DFT results

BLYP gives IrPdNi₂Si₄ in Pm a calculated VBM–CBM gap of 0.0 eV.

r2SCAN predicts that Mg₂Zn₂SeTe₃ in Fmm2 (-1.5% axial strain along [100] at fixed cross-section) has a calculated VBM–CBM gap of 2.1 eV.

revTPSS predicts that SbNbO4 in Pnna has a calculated VBM–CBM gap of 2.6 eV. When SbNbO4 (Pna21) is measured, the band gap is 3.1 eV (powder).

PBEsol gives paratellurite (tellurium dioxide) a calculated VBM–CBM gap of 2.8 eV. As measured, TeO2 (P41212) has a band gap of 3.69 eV (powder, 295 K, diffuse reflectance).

r2SCANh gives tiemannite (mercury selenide) (biaxially strained by -2.4% in the (111) plane) a calculated VBM–CBM gap of 0.0 eV. As measured, unstrained HgSe (F-43m) has a band gap of 0.0 eV (zero-gap material).

HSE06@PBE gives SnC in P63mc a calculated VBM–CBM gap of 1.6 eV.

PW91 gives GeSi₂O₆ in C2 (uniaxial strain ∥ [001]: -2.4%) a calculated VBM–CBM gap of 4.3 eV.

PBE0@PBE predicts that antimony trisulfide (Sb₂S₃) in C2/m (uniaxial strain ∥ [100]: -4.5%) has a calculated VBM–CBM gap of 1.8 eV. Experiment gives unstrained Sb2S3 (antimonite, Pnma) a band gap of 1.7 eV.